First-principles data

According to PBEsol, hexagonal Ba3La (P-6m2, no. 187) (lattice parameters set to Ba3Sr values) has an electrical resistivity at 300 K of 110.5 μΩ cm.
According to r2SCAN, rhombohedral CaY2Al9 (R-3m, no. 166) has an electrical resistivity at 300 K of 33.6 μΩ cm.
At the r2SCAN level, tetragonal CaPtP (I41md, no. 109) shows an electrical resistivity at 300 K of 30.4 μΩ cm.
According to PBEsol, cubic HfZrZn2 (Fm-3m, no. 225) (remark: doubtful) has an electrical resistivity at 300 K of 27.0 μΩ cm.
At the PBEsol level, tetragonal BaMgPd2Zn (I-4m2, no. 119) shows an electrical resistivity at 300 K of 14.6 μΩ cm.
According to PBEsol, hexagonal NbW4MoC6 (P-6m2, no. 187) has an electrical resistivity at 300 K of 18.9 μΩ cm.
At the r2SCAN level, MnP-type NiGe (ε = +3% along [010], all other strain components zero) shows an electrical resistivity at 300 K of 12.3 μΩ cm. In experiments on NiGe (Pnma), the resistivity is 13.5 μΩ cm (film, 73 nm, 295 K).
According to r2SCAN, cubic Ta3Rh (Pm-3n, no. 223) has an electrical resistivity at 300 K of 21.7 μΩ cm.
According to r2SCAN, trigonal Zr6CN5 (P-3m1, no. 164) has an electrical resistivity at 300 K of 18.1 μΩ cm.
According to r2SCAN, tetragonal Mo2RuNi (I4/mmm, no. 139) has an electrical resistivity at 300 K of 9.5 μΩ cm.
According to PBEsol, cubic HfTi3N4 (Pm-3m, no. 221) has an electrical resistivity at 300 K of 16.9 μΩ cm.
According to PBEsol, Ag (+0.8% strain applied along the [111] axis) has an electrical resistivity at 300 K of 1.7 μΩ cm. Measurements on unstrained Ag (Fm-3m) find a resistivity of 1.61 μΩ cm (bulk).